DFT results

| Crystal | Space group | System | Functional | Result | experimental value |
|---|---|---|---|---|---|
| Ti-Ta compound TiTa4 | R-3m | -1.2% biaxial strain in the (0001) plane | DFT-r2SCAN | wavenumber of the lowest-lying optical phonon at the Brillouin zone centre (negative if imaginary) 89.72 cm^-1 | - |
| BaSrCa2O2Se2 | P3m1 | - | DFT-PBEsol | ΔE_f -2.30 eV/atom | - |
| CoSi (cobalt monosilicide) | Pnma | - | DFT-HSE06 | average volume per atom 11.1 Å3/atom | - |
| zinc-blende GaN | F-43m | +2% biaxial strain in the (110) plane | DFT-PBEsol | average volume per atom 11.7 Å3/atom | unstrained GaN (P63mc): volume = 11.52 Å³/atom (diffraction) |
| CuPdAs (copper palladium arsenide) | F-43m | - | PBEsol+SOC | mean density of states in a window of roughly ±0.2 eV centred on E_F 0.518 states/eV per atom | - |
| Ba2SnGeO6 | P2_1 | - | DFT-PBEsol | a-axis lattice constant 4.245 Å; b 13.62 Å; cell parameter along the c axis 6.031 Å; crystallographic density D_x 5.354 g cm⁻³; average nearest-neighbor distance ⟨d_NN⟩ 1.999 Å; lattice parameter β (conventional cell) 90.26 degrees | - |
| Zr4AuSnC2 (zirconium gold tin carbide) | P-6m2 | - | DFT (LDA) | mean density of states in a window of roughly ±0.2 eV centred on E_F 0.616 states/eV per atom | - |
| Ba2La2O2S3 | C2/m | - | DFT (LDA) | ΔE_f -2.76 eV/atom | - |
| FeCoNi2 | P4/mmm | -2% biaxial strain in the (001) plane | DFT-r2SCAN | magnetic moment per atom 1.47 μ_B/atom | - |
| Ni2Co3Pd | P-6m2 | -1.5% biaxial strain in the (11-20) plane | EAM (force field) | average volume per atom 11.7 Å3/atom | - |
| Cr-Al compound CrAl2 | P6/mmm | - | SCAN | theoretical energy gap 0.00 eV | - |
| La3Zn2Si (lanthanum zinc silicide) | Cmmm | - | DFT-PBEsol | bulk modulus K 57 GPa | - |
| MgTiN2 (magnesium titanium nitride) | R-3m | - | DFT-PBEsol | average volume per atom 9.7 Å3/atom | - |
| Ta-V-Al compound TaVAl | Imma | - | LAK | mean density of states in a window of roughly ±0.2 eV centred on E_F 0.693 states/eV per atom | - |
| CsCdZn3As3 (cesium cadmium zinc arsenide) | Pmm2 | - | DFT-r2SCAN | a-axis lattice constant 4.234 Å; b 4.310 Å; cell parameter along the c axis 10.78 Å; crystallographic density D_x 5.624 g cm⁻³; average nearest-neighbor distance ⟨d_NN⟩ 2.709 Å | - |
| Nb4Si3GeTe4 | I-42m | - | DFT (LDA) | mean density of states in a window of roughly ±0.4 eV centred on E_F 0.489 states/eV per atom | - |